compound & space group & case & theory & remark & electron affinity [eV] & experimental value \\
\hline
In2NP & P3m1 & (11-20) surface, 7.8 Å film & r²SCAN & - & 4.55 & - \\
orthorhombic In2AlAs3 (indium aluminum arsenide) & Imm2 & (010)-oriented surface, 6.3-Å-thick slab & PBEsol & - & 4.63 & - \\
SnO & Pmn21 & sheet, 1 layer & r2SCAN+D3(BJ) & - & 2.76 & SnO (P4/nmm): electron affinity 3.8 eV (printed film about 4 nm thick, UPS) \\
Ge4H & - & freestanding sheet & WC & - & 3.90 & - \\
tetragonal LiCsTeO4(100) surface & I-4 & 6.0-Å-thick slab & PBE & - & 3.20 & - \\
Rb2S (rubidium sulfide) & - & film, in (111) orientation,, ~9 Å thick, outermost Rb replaced by Cs & r²SCAN & - & 0.56 & - \\
ferroelectric NbLiO3(11-20) surface & R3c & 10.4-Å-thick slab & WC & - & 3.59 & NbLiO3 (R3c): electron affinity 1.5 eV \\
trigonal ordered In0.5Al0.5N(11-20) surface & P3m1 & 9.9-Å-thick slab & PBEsol & - & 4.33 & - \\
tungstenite (WS2) & P63/mmc & freestanding sheet, 4 monolayers & HSE06@PBE & - & 3.72 & WS2 (R3m): electron affinity 3.62 eV (film, 1 layer, inverse photoemission with UPS) \\
stishovite (SiO2) & P42/mnm & (110)-oriented surface, 5.9-Å-thick slab & PBE+D3 & - & 3.75 & SiO2 (phase not stated): electron affinity 0.9 eV \\
In2GaAs3 & Cc & (010) surface, 19.0 Å film & PBEsol & - & 4.41 & - \\
monoclinic Si(110) surface & C2/m & 6.5 Å slab, dangling bonds saturated with H & LDA & - & 3.08 & - \\
AlCl3 (aluminum chloride) & - & germanium replacing aluminum in a sheet, 25% Ge doping & PBE & - & 6.11 & - \\
rhombohedral MnZn4Se5 (manganese zinc selenide) & R3m & (11-20)-oriented surface, 6.1-Å-thick slab & r²SCAN & - & 3.98 & - \\
wurtzite HgTe(10-10) surface & - & 12.0-Å-thick slab & revPBE & - & 4.29 & HgTe (F-43m): electron affinity 5.5 eV \\
HfO2 & P42/nmc & (100) surface, 7.2 Å film & PBE & - & 2.14 & HfO2 (phase not stated): electron affinity 2.5 eV \\
tetragonal Cd3Be2S4Te(100) surface & I-4m2 & 7.7-Å-thick slab & PBEsol & - & 3.79 & - \\
Hf3Se2S4 & - & freestanding sheet & PBE & - & 5.14 & - \\
monoclinic Ag2CO3(001) surface & - & 14.8-Å-thick slab & PBE & - & 5.50 & - \\
tetragonal CdIn2Se4 (cadmium indium selenide) & I-42m & (101)-oriented surface, 10.4-Å-thick slab & PBE+D3 & - & 4.62 & - \\
ScSbSeTe2 & - & freestanding sheet & PBE & - & 4.25 & - \\
monoclinic ordered Sn0.5Ge0.5O2(010) surface & P21/c & 7.0-Å-thick slab & HSE03 & - & 6.00 & - \\
monoclinic ordered Ge0.25Si0.75(010) surface & P21/m & 7.8 Å slab, dangling bonds saturated with H & TPSS & - & 3.15 & - \\
tetragonal ordered Cs0.5K0.5F(110) surface & P4/mmm & 11.7-Å-thick slab & HSE06@PBE & - & 0.66 & - \\
monoclinic MgCdZnO3 (magnesium cadmium zinc oxide) & Cm & (010)-oriented surface, 6.6-Å-thick slab & HSE06@PBE & - & 4.06 & - \\
monoclinic ordered Ga0.5Al0.5BN2(010) surface & Cm & 4.2-Å-thick slab & PBE & - & 3.89 & - \\
monoclinic ordered Cd0.75Zn0.25O(010) surface & C2/m & 8.2-Å-thick slab & r2SCAN0+D4 & doubtful: the step to a band edge, which was taken from another method's bands, may not hold here & 4.18 & - \\
fluorite-type SrCl2(110) surface & Fm-3m & 17.1-Å-thick slab & HSE06@PBE & - & 1.29 & - \\
Si3N4 & - & film, in (0001) orientation,, film thickness ~7 Å & LDA & - & 4.17 & - \\
orthorhombic ZrO2 (zirconium oxide) & Pca21 & (100)-oriented surface, 7.8-Å-thick slab & r²SCAN & - & 3.58 & ZrO2 (phase not stated): electron affinity 2.4 eV \\
monoclinic ordered Hf0.5Zr0.5O2(010) surface & Pc & 5.3-Å-thick slab & RPBE & - & 3.03 & - \\
monoclinic ordered Sb2Se1.5Te1.5 & Cm & freestanding sheet, 2 monolayers & r2SCAN+rVV10 & doubtful & 4.86 & - \\